| crystal | space group | system | measured | method | remark | result |
|---|---|---|---|---|---|---|
| Sb2InSe4Cl | P-1 | - | - | GGA-PBEsol | doubtful | unit-cell parameter b 6.717 Å |
| LiAuS2 | C2/m | - | - | GGA-PBEsol | - | unit-cell parameter b 3.557 Å; lattice parameter c 6.365 Å; angle β between the conventional lattice vectors a and c 119.6 ° |
| indium vanadate-I | - | mercury at the indium position (Hg_{In}) (site 1 of 2), 1 in 4 | - | r2SCAN meta-GGA | - | unit-cell parameter b 9.685 Å; lattice parameter c 7.077 Å; atomic volume change ΔΩ/Ω_0 1.924 % |
| As2SO2 | C2 | - | - | rev-vdW-DF2 | doubtful | unit-cell parameter b 4.319 Å |
| Nb2TaW6 | C2/m | - | - | r2SCAN meta-GGA | - | unit-cell parameter b 4.535 Å; lattice parameter c 5.315 Å; mass density 16.47 g/cc; avg. NN distance r_NN 2.758 Å; angle β between the conventional lattice vectors a and c 111.3 °; mean nearest-neighbour (NN) distance of tungsten for a coordination number of 8 2.772 Å |
| K2BF6 | Cm | - | - | r2SCAN meta-GGA | - | unit-cell parameter b 5.274 Å; angle β between the conventional lattice vectors a and c 91.93 ° |
| ScIrGa2 | P21/m | - | - | r2SCAN meta-GGA | doubtful: two programs disagree under PBEsol | unit-cell parameter b 6.595 Å |
| gamma-tellurium dioxide | - | - | b = 4.881 Å (single crystal, 296 K, single-crystal X-ray diffraction, on the paper's own axes) | HSE06 hybrid DFT | doubtful: two programs disagree under PBEsol | unit-cell parameter b 4.910 Å |
| Ba3PtPd4Au4 | P2 | - | - | r2SCAN meta-GGA | - | unit-cell parameter b 5.682 Å; mass density 11.68 g/cc; avg. NN distance r_NN 2.891 Å; angle β between the conventional lattice vectors a and c 109.5 °; mean nearest-neighbour (NN) distance of platinum for a coordination number of 6 2.858 Å |
| ordered GeSe0.75Te0.25 | P21/m | free-standing 2D crystal, 1 layer | - | r2SCAN+rVV10 | doubtful: two programs disagree under rev-vdW-DF2 | unit-cell parameter b 8.900 Å |
| ZnCuMo2O8 | P-1 | - | - | GGA-PBEsol | doubtful | unit-cell parameter b 6.007 Å; lattice parameter c 6.096 Å |
| Ag2GeS3 | Cc | Pb substituting for Ag (site 1 of 2), 1 in 12 | - | GGA-PBEsol | - | unit-cell parameter b 12.00 Å; lattice parameter c 6.785 Å; mean dopant–neighbour distance over the 4 closest atoms 2.803 Å; atomic volume change ΔΩ/Ω_0 2.251 % |
| Pb3Sn2HgTe6 | Pm | antimony at the tellurium position (Sb_{Te}) (next to 5 Pb and 1 Sn), 1 in 12 | - | r2SCAN meta-GGA | - | unit-cell parameter b 4.485 Å; mean dopant–neighbour distance over the 6 closest atoms 3.157 Å; atomic volume change ΔΩ/Ω_0 -1.158 % |
| wurtzite-stannite copper zinc germanium sulfide | - | titanium at the copper position (Ti_{Cu}), 1 in 8 | - | r2SCAN meta-GGA | doubtful: the cells may differ in a second way, such as a distortion that only some of them made, so their differences needn't come from the stated change | unit-cell parameter b 6.671 Å; mean dopant–neighbour distance over the 4 closest atoms 2.348 Å; atomic volume change ΔΩ/Ω_0 2.974 % |
| ZnBi2F8 | C2/m | Cl substituting for F (next to 1 Bi and 1 Zn), 1 in 32 | - | HSE06 hybrid DFT | - | unit-cell parameter b 7.280 Å; mean dopant–neighbour distance over the 2 closest atoms 2.469 Å |
| W5Si3 (pentatungsten trisilicide) | C2/c | silver at the tungsten position (Ag_{W}) (15-fold site), 1 in 20 | - | r2SCAN meta-GGA | - | unit-cell parameter b 9.623 Å; lattice parameter c 4.972 Å; mean dopant–neighbour distance over the 15 closest atoms 2.904 Å; atomic volume change ΔΩ/Ω_0 0.656 % |
| Sc2Hf2Ir3 | C2/m | - | - | r2SCAN meta-GGA | - | unit-cell parameter b 4.536 Å; lattice parameter c 7.908 Å; mass density 12.80 g/cc; avg. NN distance r_NN 2.758 Å; mean nearest-neighbour (NN) distance of hafnium for a coordination number of 7 2.770 Å |
| InAl5Sb6 | Cm | tellurium at the antimony position (Te_{Sb}) (site 6 of 6), 1 in 18 | - | r2SCAN meta-GGA | doubtful | unit-cell parameter b 4.430 Å; lattice parameter c 10.50 Å |
| InSbSe3 | - | titanium at the indium position (Ti_{In}) in a sheet, 1 in 4 | - | r2SCAN meta-GGA | - | unit-cell parameter b 6.867 Å; thickness d from the bottommost to the topmost atom 6.967 Å; mean dopant–neighbour distance over the 6 closest atoms 2.675 Å |
| KHO | P21/c | cesium at the potassium position (Cs_{K}), 1 in 24 | - | HSE06 hybrid DFT | - | unit-cell parameter b 3.987 Å; mean dopant–neighbour distance over the 9 closest atoms 2.932 Å |
| IrAu5 | P-1 | - | - | GGA-PBEsol | - | unit-cell parameter b 5.826 Å; lattice parameter c 6.390 Å; mass density 19.77 g/cc; avg. NN distance r_NN 2.801 Å; mean nearest-neighbour (NN) distance of iridium for a coordination number of 12 2.832 Å |
| Hf3TiS7Se | Cm | Bi substituting for Hf (next to 4 S and 2 Se), 1 in 9 | - | r2SCAN+D3(BJ) | - | unit-cell parameter b 3.619 Å; lattice parameter c 12.57 Å; mean dopant–neighbour distance over the 6 closest atoms 2.743 Å |
| CaB2N3H13 | P21/c | carbon at the nitrogen position (C_{N}) (site 3 of 3), 1 in 12 | - | HSE06+D3 | doubtful: two programs disagree under rVV10 | unit-cell parameter b 7.015 Å |
| CaNiSi2 | Cmcm | - | - | GGA-PBEsol | - | unit-cell parameter b 6.663 Å; mass density 3.828 g/cc; avg. NN distance r_NN 2.480 Å; mean nearest-neighbour (NN) distance of nickel for a coordination number of 6 2.320 Å |
| ordered GeS1.5Se0.5 | Cm | iodine at the selenium position (I_{Se}), 25% I | - | r2SCAN+D3(BJ) | - | unit-cell parameter b 5.954 Å; lattice parameter c 5.894 Å; mean dopant–neighbour distance over the 2 closest atoms 2.745 Å; atomic volume change ΔΩ/Ω_0 1.967 % |
| InGa4AlP6 | C2 | tin at the indium position (Sn_{In}), 1 in 4 | - | r2SCAN meta-GGA | doubtful | unit-cell parameter b 16.58 Å; atomic volume change ΔΩ/Ω_0 0.189 % |
| ordered In0.4Ga0.6As0.6Sb0.4 | Cm | tellurium at the arsenic position (Te_{As}) (site 1 of 3), 1 in 9 | - | r2SCAN meta-GGA | - | unit-cell parameter b 4.320 Å; mean dopant–neighbour distance over the 4 closest atoms 2.807 Å |
| PbO2 (lead dioxide) | Pnma | lithium at the lead position (Li_{Pb}), 1 in 8 | - | r2SCAN meta-GGA | - | unit-cell parameter b 3.519 Å; lattice parameter c 5.445 Å; mean dopant–neighbour distance over the 7 closest atoms 2.352 Å; atomic volume change ΔΩ/Ω_0 -2.319 % |
| YFeF6 | C2/m | free-standing 2D crystal, 1 layer | - | r2SCAN+rVV10 | doubtful | unit-cell parameter b 8.189 Å |
| ordered Ga0.5Al0.5Sb | C222 | selenium at the antimony position (Se_{Sb}), 1 in 16 | - | r2SCAN meta-GGA | - | unit-cell parameter b 7.587 Å; lattice parameter c 7.647 Å |
| OsOF3 | Cmcm | - | - | r2SCAN+D3(BJ) | - | unit-cell parameter b 5.392 Å; lattice parameter c 5.348 Å; mass density 7.526 g/cc; avg. NN distance r_NN 1.874 Å; mean layer spacing 4.028 Å |
| SiO2 (silica) | P212121 | selenium at the silicon position (Se_{Si}) (site 2 of 2), 1 in 8 | - | GGA-PBEsol | - | unit-cell parameter b 6.644 Å; mean dopant–neighbour distance over the 4 closest atoms 1.829 Å |